Calculated properties

Mn1 Ni5 (space group #189) by r2SCAN => volume 11.0 Å^3/atom
Cs2 Te3 (space group #36), under uniaxial strain of -2% in the [100] direction by SCAN => calculated electronic band gap 0.75 eV
Ba2MgMoO6 (space group Fm-3m) by PBE0 => calculated minimum direct band gap 4.284 eV, median optical excitation energy 10.36 eV; vs measured: band gap 2.7 eV (powder, diffuse reflectance)
Mg1 Pb1 Se3 Sn1 (space group #156) by PBEsol => elastic stiffness coefficient c44 40.71 GPa, ν_VRH 0.284, speed of sound (longitudinal, polycrystalline) 3.860 km/s, isotropic aggregate VS 2.118 km/s, Debye temperature from elastic wave velocities 239.9 K
Nb8 Ru1 (space group #139) by r2SCAN => formation energy per atom -0.13 eV per atom
hcp Fe (space group P63/mmc) by GW (G₀W₀@PBEsol) => average DOS within approximately ±0.2 eV of the Fermi level 1.193 states/eV per atom, average electron speed at the Fermi level 3.446 10⁵ m/s
K1 Pr1 S2 (space group #166) by PBEsol => lattice parameter a 4.124 Å, lattice constant c 21.73 Å, calculated density 3.799 g cm⁻³, mean nearest-neighbour distance 2.906 Å; vs measured: a = 4.192, c = 21.892 Å
Ir3 O8 Si1 (space group #71), fixed Ir₃RuO₈ cell by r2SCAN => average DOS within approximately ±0.4 eV of the Fermi level 0.424 states/eV per atom
Ag1 As2 Au1 Ca2 (space group #187) by r2SCAN => formation energy per atom -0.93 eV per atom
Cd1 Lu6 Si1 Zn4 (space group #65), fixed Sc₆Zn₄CdSi cell by BEEF-vdW => average DOS within approximately ±0.4 eV of the Fermi level 0.633 states/eV per atom
Al2 Co2 Ga2 Mn1 (space group #99) by PET-OMat-S (machine-learned potential) => volume 13.4 Å^3/atom
Al5PtPd2 (space group I4/mmm) by PBEsol => elastic stiffness coefficient c33 187.7 GPa, elastic stiffness coefficient c44 65.71 GPa, ν_VRH 0.321, speed of sound (longitudinal, polycrystalline) 5.472 km/s, isotropic aggregate VS 2.807 km/s, Debye temperature from elastic wave velocities 384.3 K
zinc metatitanate (space group #155) by MS-PBEl (remark: doubtful: it includes the strain energy of another functional's geometry) => total energy minus that of the R-3 configuration in which 25% of pairs are unlike 42.78 meV/atom
La2 P2 S1 Sc4 (space group #8) by r2SCAN => average DOS within approximately ±0.2 eV of the Fermi level 0.866 states/eV per atom
Co1 Ge2 Ni7 Si2 (space group #6) by WC => average DOS within approximately ±0.4 eV of the Fermi level 0.461 states/eV per atom
S3 V1 (space group #2), shear strain of +1.5% between the [100] and [010] directions by PBEsol+DMFT => largest long-lived d-shell local moment in the paramagnetic state 0.996 μB, largest instantaneous d-shell moment m_inst 1.929 μB, mass enhancement m*/m 3.060
TiMnFe2Ir2Al2 (space group P-4m2) by WC => average DOS within approximately ±0.2 eV of the Fermi level 0.571 states/eV per atom, spin polarisation in the vicinity of the Fermi level 85.23 %, largest local magnetic moment (spin contribution) 2.810 μB
Ba1 Cu2 P2 Sn1 (space group #164) by PBEsol => average DOS within approximately ±0.2 eV of the Fermi level 0.294 states/eV per atom
Ag6 Cu2 In1 (space group #71) by BLYP (remark: doubtful: it includes the strain energy of another functional's geometry) => formation energy per atom 0.13 eV per atom
Sn5Hg2Se3Te4 (space group Imm2) by PBEsol => volume 28.0 Å^3/atom
ScMn2 (space group Fd-3m), on the lattice of HoMn2 by PBEsol+SOC => average DOS within approximately ±0.2 eV of the Fermi level 1.355 states/eV per atom, maximum on-site orbital magnetic moment (absolute value) 0.008 μB
Cd4 Hg2 S3 Se3 (space group #156), 2 GPa by HSE06 => lattice parameter a 4.217 Å, lattice constant c 20.65 Å, calculated density 6.180 g cm⁻³, mean nearest-neighbour distance 2.560 Å, shortest bond length from Se to its first coordination sphere 2.607 Å, longest Se bond length in the first coordination shell 2.645 Å
Np1 Si3 (space group #123), +2.4% biaxial strain in (001), no Poisson relaxation by HSE06 => average DOS within approximately ±0.4 eV of the Fermi level 0.421 states/eV per atom, largest local magnetic moment (spin contribution) 3.299 μB, E_strain 15.29 meV/atom, avg. in-plane stress (+ = tension) 5.453 GPa
Co1 Cu1 Ni2 Rh4 (space group #99) by r2SCAN => average DOS within approximately ±0.2 eV of the Fermi level 1.006 states/eV per atom, spin polarisation in the vicinity of the Fermi level -45.49 %, largest local magnetic moment (spin contribution) 2.195 μB